When a neutral rhodium vacancy defect in NiRh2Al3 in P-3m1 (36 atoms per supercell) is calculated with PBEsol, the density of states within about 0.4 eV of the Fermi energy is 0.469 states/eV per atom. When a (0001) film of V4Mo (about 9 Å thick ({111} on the underlying cubic axes)) is calculated with PBEsol, the work function φ is 3.79 eV. We ran HSE06 on LaTi3O7 in P21/m (remark: doubtful: the average over energy may be far from the value at the Fermi level itself, and can even change the other way) and found that its density of states within about 0.4 eV of the Fermi energy is 0.065 states/eV per atom. When magnesium substituting for tantalum (site 3 of 3) in 4Ha-tantalum(IV) selenide (1-in-16 replacement) is calculated with r2SCAN+D3(BJ), the lattice constant a is 3.459 Å, the length of lattice vector c is 25.70 Å, the mean dopant–neighbour distance over the 6 closest atoms is 2.669 Å and the relative change in volume per atom is 0.693 %. We ran vdW-DF-cx on Na3Sr3La3O2F16 in P1 (far pair) (remark: doubtful: it includes the strain energy of another functional's geometry) and found that its energy of the pair relative to the two isolated defects is -0.075 eV. We ran LDA on the (100) surface of IrCo4Al5 in Cmmm (8.1 Å film) (remark: doubtful: it includes the strain energy of another functional's geometry) and found that its surface energy per unit area is 2.63 J m-2. When Ca3MgO12 in C2 is calculated with HSE06, the average bond length from Ca to its 12 closest atoms is 2.629 Å and the average bond length from Mg to its 12 closest atoms is 2.498 Å. We ran r2SCAN-L on a neutral rhodium vacancy defect (8-fold site) in RuRh2NiAl4 in P4mm (32 atoms per supercell) and found that its density of states within about 0.4 eV of the Fermi energy is 0.359 states/eV per atom. When a neutral iodine vacancy defect in SrCaNI in P63mc (relative to the pure elements, supercell of 32 atoms) is calculated with HSE06 (remark: doubtful: it includes the strain energy of another functional's geometry), the formation energy E_f is 3.42 eV. When a (100) slab of CaRuSn in P4/nmm (t_film = 6.8 Å) is calculated with HSE06 (remark: doubtful: it includes the strain energy of another functional's geometry), the surface energy per unit area is 1.28 J m-2. When platinum substituting for copper in CaCu2Ga3 in P6/mmm (1-in-12 replacement) is calculated with r2SCAN, the lattice constant a is 5.327 Å, the length of lattice vector c is 4.066 Å, the mean dopant–neighbour distance over the 6 closest atoms is 2.584 Å and the relative change in volume per atom is 0.778 %. We ran r2SCAN on sulfur substituting for bromine in Y3O4Br in Cmcm (1-in-4 replacement) and found that its total spin moment m_s of the cell is 1 μB and its maximum atom-resolved spin moment is 0.774 μB. We ran HSE06 on a neutral fluorine vacancy defect in gadolinium sulfofluoride (GdSF) in P4/nmm (24 atoms per supercell) (remark: doubtful) and found that its maximum atom-resolved spin moment is 6.866 μB. When Ta5Mo4Pt in P4/mmm is calculated with r2SCAN, the density of states within about 0.2 eV of the Fermi energy is 0.662 states/eV per atom. When Si substituting for Ga (next to 4 Sb) in InGa3P2Sb2 in P-4m2 (1 in 12) is calculated with r2SCAN (remark: doubtful), the ΔE_sub is 1.41 eV. We ran EAM (force field) on TiCu3 in P63/mmc and found that its lowest zone-center optical phonon frequency (negative if imaginary) is 55.88 cm-1. When Heusler-type trimanganese silicide is calculated with PBEsol (remark: doubtful), the density of states within about 0.4 eV of the Fermi energy is 0.963 states/eV per atom, the spin polarization ratio near the Fermi energy is 65.54 % and the maximum atom-resolved spin moment is 2.242 μB. As measured, Mn3Si (Fm-3m) has an ordered moment of 1.72 μB (DO3, for Mn, B site). We ran r2SCAN on Zn2SSe in Pm and found that its lattice constant a is 6.764 Å, its b-axis length is 3.906 Å and its length of lattice vector c is 12.79 Å. We ran SevenNet-l3i5 (machine-learned potential) on MnSb2O6 in P-31m and found that its V/N is 12.7 Å3/atom. Experiment gives MnSb2O6 (P-31m) a volume of 12.16 Å³/atom (298 K, diffraction). When SrCa2Zn2 in Cmmm is calculated with PET-OMAD-S (machine-learned potential), the ΔH_f is -0.17 eV per atom. When K2CaSnO4 in P2/m is calculated with HSE06, the calculated largest eigenvalue gap in the neighborhood of the Fermi level is 3.704 eV and the calculated occupied-unoccupied gap is 3.704 eV. We ran OFR2 on gold substituting for indium (site 2 of 2) in γ-indium(II) selenide (25% Au-doped) and found that its total spin moment m_s of the cell is 0.001 μB and its maximum atom-resolved spin moment is 0.000 μB. When Cs2TiClBr5 in I4mm is calculated with PBEsol, the calculated minimum direct band gap is 1.510 eV. When the (010) surface of Nb2C in Pnma (4.6 Å film) is calculated with PET-OMAD-S (machine-learned potential), the surface energy per unit area is 3.07 J m-2. When Sr4Sn2PO7 in Cm (near pair) is calculated with HSE06, the calculated largest eigenvalue gap in the neighborhood of the Fermi level is 1.314 eV and the calculated occupied-unoccupied gap is 1.314 eV. We ran BEEF-vdW on Al4SnGeTe2 in I-4 and found that its V/N is 29.7 Å3/atom. We ran r2SCAN on Sr2In3 in Fdd2 and found that its lattice constant a is 11.42 Å, its b-axis length is 16.74 Å and its length of lattice vector c is 6.702 Å. We ran vdW-DF-C09 on Br substituting for S (site 1 of 2) in La4PtSeS2 in P2/m (1 in 8) and found that its density of states within about 0.4 eV of the Fermi energy is 0.664 states/eV per atom. We ran MS-B86bl on a (100) slab of MgCd2Hg2Te5 in Imm2 (t_film = 9.2 Å) (remark: doubtful: it includes the strain energy of another functional's geometry) and found that its surface energy per unit area is 0.14 J m-2. When a (001) slab of NbCoGe in Pnma (t_film = 14.2 Å) is calculated with vdW-DF3-opt2, the work function φ is 4.30 eV. When a neutral silicon vacancy defect (next to 3 Si) in Sn3Si4C3 in Cm (30 atoms per supercell) is calculated with PBEsol, the density of states within about 0.4 eV of the Fermi energy is 0.247 states/eV per atom. We ran r2SCAN on the (10-10) surface of Mg3Ir2RhIn3 in P-62m (19.9 Å film) and found that its surface energy per unit area is 1.36 J m-2.